Simulation summary

MgAg₂Sn (Fm-3m, no. 225); DFT-r2SCAN; volume: 19.5 Å³ per atom
CsAlSeS (C2/c, no. 15); DFT-HSE06; volume: 30.8 Å³ per atom
LiBeSb (F-43m, no. 216); DFT-r2SCAN; volume: 17.0 Å³ per atom [expt.: LiBeSb (P63mc): volume 16.78 Å³/atom (diffraction)]
YCo2B6 (Cmmm); DFT-PBE; volume: 9.0 Å³ per atom
P₂Cl₇ (R3, no. 146); r2SCAN+D4; volume: 28.5 Å³ per atom
Cs₂Te₃ (Cmc2₁, no. 36); r2SCAN+rVV10; volume: 44.6 Å³ per atom
ZrWCoB₆ (Pmma, no. 51); DFT-r2SCAN; volume: 8.7 Å³ per atom
V₂WO₆ (P4₂/mnm, no. 136); r2SCAN+U; volume: 10.7 Å³ per atom [expt.: volume 10.54 Å³/atom (diffraction)]
LiMoF4 (P21/c); r2SCAN+U; volume: 12.0 Å³ per atom
SrCuSi (P6₃/mmc, no. 194); DFT-r2SCAN; volume: 22.6 Å³ per atom
KMnBr₃ (Pnma, no. 62); r2SCAN+U+rVV10; volume: 28.1 Å³ per atom
Mn₃RhH (P6₃/mmc, no. 194); DFT-r2SCAN; volume: 11.6 Å³ per atom
Ta2AsTe2 (R3m); DFT-r2SCAN; volume: 24.0 Å³ per atom
CsAlH2 (Cmcm); DFT-r2SCAN; volume: 23.9 Å³ per atom
LaPtBr (P2₁/c, no. 14); DFT-PBE; volume: 27.8 Å³ per atom
CsZn₂F₅ (Cc, no. 9); DFT-PBE; volume: 18.7 Å³ per atom